the scandium lutetium indium oxide ScLuIn2O6 [P-3m1, trigonal] was studied in DFT-PBE, where its density equals 6.631 g/cm³, its mean distance to the nearest neighbour equals 2.142 Å, its lattice constant a equals 3.562 Å, its lattice constant c equals 12.44 Å and its mean distance from the In site to its 5 nearest neighbours equals 2.101 Å.

Within DFT-PBEsol, B2Te5 [I4/m] is found to have an electron effective mass of 0.31 m_e.

Within HSE06@PBE, Pb2ZrHfO6 [R3m] (-0.8% uniaxial strain along [0001]) is found to have a theoretical smallest direct gap of 4.071 eV.

Within SevenNet-0 (machine-learned potential), LuLaCO [R3m, rhombohedral] (uniaxial strain ε = -3% along [0001]) (remark: without LO-TO splitting) is found to have a highest zone-center phonon of 485 cm-1.

Within DFT-HSE06, a sheet of vanadium disulfide (biaxially strained in plane by -1.2%) is found to have a theoretical band gap of 0.00 eV.

Within vdW-DF, the Co-Ni-Cu compound CoNi2Cu2 [R3m, rhombohedral] (remark: doubtful: it includes the strain energy of another functional's geometry) is found to have a formation energy of 0.11 eV/atom.

Within DFT-r2SCAN, fluorite calcium fluoride is found to have a lowest optical phonon at the zone centre (negative if imaginary) of 271.0 cm⁻¹.

Within HSE06@PBE, a sheet of ZrPtSSe3 is found to have a theoretical smallest direct gap of 1.694 eV.

Ni4GeSi3 [Pm, monoclinic] (under biaxial strain of +2.4% in the (001) plane, other dimensions fixed) was studied in DFT-PBEsol, where its mean distance to the nearest neighbour equals 2.309 Å, its shortest distance from Ni to its first shell of neighbours equals 2.286 Å and its longest distance from Ni to its first shell of neighbours equals 2.833 Å.

wurtzite mercury telluride was studied in PBE+D3, where its volume equals 35.6 Å³/atom. Experiment gives HgTe (F-43m) a volume of 33.70 Å³/atom (diffraction).

CuAu-ordered AlGaAs2 was studied in DFT-PBEsol, where its lowest optical phonon at the zone centre (negative if imaginary) equals 83.43 cm⁻¹.

the hafnium tantalum selenide HfTaSe4 [C2/m, monoclinic] (in the HfVSe4 lattice) was studied in DFT-PBE, where its density of states within about 0.2 eV of the Fermi level equals 0.332 states/eV per atom.

Within DFT-PBEsol, the V-Pt-Zn compound V3PtZn8 [P4/mmm, tetragonal] (remark: not the ground state) is found to have a magnetic moment of 0.03 μB/atom.

Within DFT-PBE, Na2TeCl3Br3 [R3m, rhombohedral] is found to have a formation energy of -1.10 eV/atom.

Within DFT-PBEsol, AgLaOSe [I41md, tetragonal] (at 6 GPa) is found to have a lattice constant a of 4.581 Å, a lattice constant c of 13.94 Å, a density of 7.760 g/cm³, a mean distance to the nearest neighbour of 2.343 Å, a shortest distance from La to its first shell of neighbours of 2.309 Å and a longest distance from La to its first shell of neighbours of 2.309 Å.

Within DFT-PBEsol, In6AlAs5Sb2 [Cm] is found to have a volume of 29.1 Å³/atom.

Within DFT (LDA), the sodium nickel aluminum fluoride Na2NiAlF7 [Imma, orthorhombic] is found to have a largest spin moment on one atom of 1.675 μB. When Na2NiAlF7 (phase not stated) is measured, the ordered moment is 1.1 μB (for Ni, 4.2 K, neutron diffraction).

the Ru-Cu-Al compound Ru4CuAl5 [P-6m2, hexagonal] was studied in MACE-MPA-0 (machine-learned potential), where its elastic constant C44 equals 85.27 GPa.

tungsten carbide [Cmcm, orthorhombic] was studied in DFT-PBEsol, where its density of states within about 0.2 eV of the Fermi level equals 0.424 states/eV per atom and its mean Fermi velocity equals 7.115 10⁵ m/s.

Within MACE-MPA-0+D3(BJ) (machine-learned potential), trigonal selenium (uniaxial strain ε = +2% along [0001]) (remark: doubtful: it relaxed to a cell whose proportions differ from the given one's by over 8%) is found to have a volume of 28.7 Å³/atom. Experimentally, unstrained Se (P3121) has a volume of 27.26 Å³/atom (diffraction).

BaSrHf2O6 [P4/mmm] (-2% biaxial strain in the (100) plane) was studied in DFT-PBEsol (remark: doubtful), where its hole mass (harmonic mean over directions) equals 1.176 m_e.

PbGeSi4N8 [Pm, monoclinic] was studied in DFT-r2SCAN, where its volume equals 11.8 Å³/atom.

the Pd-Pt compound PdPt [P4/mmm, tetragonal] (in the NiPt lattice) was studied in SevenNet-0 (machine-learned potential), where its lowest optical phonon at the zone centre (negative if imaginary) equals 158.0 cm⁻¹.

cubic titanium carbide (uniaxial strain ε = -1% along [001]) was studied in MACE-MPA-0 (machine-learned potential), where its energy relative to the unstrained cell equals 1.870 meV/atom and its uniaxial stress, positive in tension equals -5.987 GPa.

ZrTi7Si8 [Pmmm] was studied in PET-MAD-S 1.6 (machine-learned potential) (remark: without LO-TO splitting), where its highest zone-center phonon equals 396 cm-1.

Al2MgS2Se2 [R-3m, rhombohedral] (ε_biax = -0.8% in the (0001) plane) was studied in PBE+D3(BJ), where its lowest optical phonon at the zone centre (negative if imaginary) equals 40.73 cm⁻¹.

Within HSE06@PBE, the gallium indium oxide Ga3InO6 [Cm, monoclinic] (at 7.5 GPa) is found to have a theoretical band gap of 3.64 eV. When (In0.25Ga0.75)2O3 (alloy) is measured, the band gap is 4.55 eV (PLD film).

Within DFT-PBEsol, the Mg-Pb compound MgPb [P63/mmc, hexagonal] (in the PtPb lattice) is found to have a mean distance to the nearest neighbour of 2.786 Å and a mean distance from the Mg site to its 8 nearest neighbours of 2.811 Å.

Within DFT-PBEsol, the Fe-Pt-Pd-Ni compound FePtPd2Ni4 [Pmm2, orthorhombic] is found to have a volume of 12.3 Å³/atom.

MnCdSeTe [R3m, rhombohedral] (non-spin-polarized) was studied in DFT-PBE, where its energy relative to the ferromagnetic start equals 1908 meV per Mn atom.

the manganese bismuth arsenide Mn4Bi3As [P-6m2, hexagonal] (in the Mn4Sb3As lattice) was studied in DFT-PBE, where its magnetic moment equals 1.55 μB/atom.

Within PET-MAD-S 1.6 (machine-learned potential), the yttrium silver gallium hydride YAg2GaH8 [I-4, tetragonal] is found to have a lowest optical phonon at the zone centre (negative if imaginary) of 52.99 cm⁻¹.